Computed values

GGA-PBEsol predicts that ordered Ba0.5Sr0.5TiO3 (R3m) (ε_biax = +1.5% in the (0001) plane) has a lattice constant a of 5.669 Å, a lattice constant c of 13.63 Å, a density of 5.471 g/cm³, a mean distance to the nearest neighbour of 2.057 Å, a shortest distance from Ba to its first shell of neighbours of 2.746 Å and a longest distance from Ba to its first shell of neighbours of 2.856 Å. GGA-PBEsol gives FeNbO4 (Cmmm) (ferromagnetically ordered) a lattice constant a of 6.523 Å, a lattice constant b of 6.703 Å, a lattice constant c of 3.023 Å, a density of 5.345 g/cm³ and a mean distance to the nearest neighbour of 1.981 Å. GGA-PBEsol predicts that orthorhombic Co2P has a lattice constant a of 5.411 Å, a lattice constant b of 3.469 Å, a lattice constant c of 6.532 Å, a density of 8.064 g/cm³, a mean distance to the nearest neighbour of 2.164 Å and a shortest distance from Co to its first shell of neighbours of 2.127 Å. Measurements on it find a = 5.646, b = 3.513, c = 6.608 Å (diffraction, on the paper's own axes) and a density of 7.55 g/cm³ (X-ray). GGA-PBEsol gives WC-type NbN (under uniaxial strain of +2% in the [0001] direction) a lattice constant a of 2.919 Å, a lattice constant c of 2.908 Å, a density of 8.272 g/cm³, a mean distance to the nearest neighbour of 2.226 Å, a shortest distance from N to its first shell of neighbours of 2.226 Å and a longest distance from N to its first shell of neighbours of 2.226 Å. In the lab, unstrained NbN (WC type, P-6m2) shows a = 2.95 Å (Nb-rich limit of homogeneity range). In the lab, unstrained NbN (δ, cubic, Fm-3m) shows a density of 8.3 g/cm³. GGA-PBE predicts that AgNiO2 (R-3m) (at 5 GPa) has a lattice constant a of 2.889 Å, a lattice constant c of 17.66 Å, a density of 7.752 g/cm³, a mean distance to the nearest neighbour of 2.101 Å and a mean distance from the Ag site to its 6 nearest neighbours of 2.550 Å. As measured, AgNiO2 (R-3m) at ambient pressure has a = 2.939, c = 18.37 Å (diffraction). GGA-PBE predicts that ordered Sc0.8Al0.2N (R-3m) (under uniaxial strain of -0.5% in the [11-20] direction) has a lattice constant a of 3.142 Å, a lattice constant c of 38.35 Å, a density of 4.221 g/cm³, a mean distance to the nearest neighbour of 2.203 Å, a shortest distance from Al to its first shell of neighbours of 2.129 Å and a longest distance from Al to its first shell of neighbours of 2.148 Å. PBE+U gives Co2Bi2Cr2O9 (P21/c) a lattice constant a of 6.115 Å, a lattice constant b of 8.583 Å, a lattice constant c of 8.087 Å and a β of the conventional cell of 90.40 °. GGA-PBEsol gives YMn2GeC (Cmcm) (spin polarization neglected) a lattice constant a of 3.861 Å, a lattice constant b of 10.38 Å, a lattice constant c of 6.748 Å, a density of 6.964 g/cm³ and a mean distance to the nearest neighbour of 2.077 Å. GGA-PBEsol predicts that Ta2IrCo5 (Amm2) (ε_biax = -2.4% in the (010) plane) has a lattice constant a of 4.064 Å, a lattice constant b of 5.336 Å, a lattice constant c of 8.734 Å, a density of 14.88 g/cm³, a mean distance to the nearest neighbour of 2.466 Å and a shortest distance from Ta to its first shell of neighbours of 2.477 Å. r²SCAN gives SnHfO2S (P4/mmm) (6 GPa) a lattice constant a of 4.027 Å, a lattice constant c of 5.043 Å, a density of 7.335 g/cm³, a mean distance to the nearest neighbour of 2.282 Å, a shortest distance from S to its first shell of neighbours of 2.521 Å and a longest distance from S to its first shell of neighbours of 2.848 Å. r2SCAN+D3(BJ) gives ordered In0.75Ga0.25Se0.75S0.25 (P3m1) (4 GPa) a lattice constant a of 3.815 Å, a lattice constant c of 15.83 Å, a density of 5.686 g/cm³, a mean distance to the nearest neighbour of 2.529 Å, a shortest distance from Ga to its first shell of neighbours of 2.464 Å and a longest distance from Ga to its first shell of neighbours of 2.566 Å. DFT-LDA predicts that Fe4C (Pm-3m) (ferromagnetically ordered) (remark: doubtful) has a lattice constant a of 3.673 Å and a mean distance to the nearest neighbour of 1.989 Å.